Q: What does DFT-HSE06 give for K<sub>2</sub>Nb<sub>4</sub>Mo<sub>2</sub>O<sub>17</sub> in P-3m1?
A: The volume is 15.6 Å³/atom.

Task: estimate the r2SCAN+U result for Ni<sub>15</sub>MnO<sub>16</sub> in Immm.
Answer: volume 9.2 Å³/atom

Q: What does HSEsol give for Cs<sub>2</sub>Cd<sub>3</sub>Te<sub>4</sub> in Ibam?
A: The volume is 37.6 Å³/atom.
Measurements on it find a volume of 37.08 Å³/atom (diffraction).

Q: What does DFT-r2SCAN give for BaRhPdInPb in P4/nmm?
A: The volume is 24.9 Å³/atom.